DFT results

optB88-vdW run on SnGe2SiO8 (Pm) (remark: doubtful: it includes the strain energy of another functional's geometry) finished: formation energy from the elements = -1.9 eV/atom
WC run on AlInO3 (R3c), (11-20) surface, 10.3 Å film (remark: doubtful: it includes the strain energy of another functional's geometry) finished: surface energy per unit area = 1.5 J m-2
DFT-r2SCAN run on L12 In₃Y, (1 1 1) surface, 5.4 Å slab finished: workfunction = 3.5 eV
revPBE run on cubic AgW₃ (Fm3̄m) finished: electronic DOS in a window of about ±0.4 eV centered on the Fermi energy = 1.023 states/eV per atom
SevenNet-0 (machine-learned potential) run on wurtzite BeO (P6₃mc), (112̄0) surface, 10.8 Å slab finished: surface energy per unit area = 1.3 J m-2
DFT-PBE run on GeSi3O8 (Cmmm), Al substituting for Si (site 1 of 2), 1 in 6 (remark: doubtful: it includes the strain energy of another functional's geometry) finished: substitutional energy = 0.6 eV
DFT-PBE run on B3 AlP, neutral antisite P on the Al sublattice, 54-atom host supercell finished: average nearest-neighbor outward relaxation at the defect site = 0.034 Å, maximum host-atom displacement Δr_max = 0.034 Å
RPBE run on tetragonal ordered Ta₀.₅Nb₀.₅Ru (P4/mmm) finished: electronic DOS in a window of about ±0.4 eV centered on the Fermi energy = 0.834 states/eV per atom
PET-MAD-S 1.6 (machine-learned potential) run on orthorhombic Al₃BiGaSb₃ (Pmm2) finished: average volume per atom = 30 Å3/atom
DFT-PBEsol run on hexagonal ordered Ta₀.₅Nb₀.₅C (P6̄m2), (112̄0) surface, 5.6 Å slab finished: workfunction = 3.9 eV
DFT-PBE run on LaVN2F2 (Imma) finished: CBM effective mass = 1.80 mₑ
DFT-PBE run on monoclinic B₂MgO₆Sr₂ (C2/m) finished: average volume per atom = 12 Å3/atom [experimental value: volume 11.35 Å³/atom (113 K, diffraction)]
DFT-PBE run on Li2AgGe (R-3m) finished: electronic DOS in a window of about ±0.4 eV centered on the Fermi energy = 0.188 states/eV per atom
DFT-PBE run on trigonal Al₂C₄Ti₃W₃ (P3̄m1) finished: electronic DOS in a window of about ±0.4 eV centered on the Fermi energy = 0.357 states/eV per atom
PBE+D3 run on orthorhombic BiSn (Cmce) (remark: doubtful: it includes the strain energy of another functional's geometry) finished: formation energy from the elements = 0.0 eV/atom
PBE+D3(BJ) run on trigonal SeTeZr (P3m1), sheet, layer count 2 finished: energy of cleavage = 0.5 J m-2